At the rev-vdW-DF2 level, cubic Laves phase Pt₂La shows a formation energy from the elements of -1.10 eV per atom.
According to vdW-DF2, calcite-type VBO₃ has an average volume per atom of 9.5 Å³/atom. Experimentally, it has a volume of 8.64 Å³/atom (diffraction).
At the BEEF-vdW level, Hg2SO4 (P2/c) shows an average volume per atom of 19.1 Å³/atom. Experimentally, Hg2SO4 (P2/c) has a volume of 16.59 Å³/atom (295 K, diffraction).
At the PBE0 level, La3CuO2S3 (Pnma) shows a calculated Eg^dir of 2.56 eV.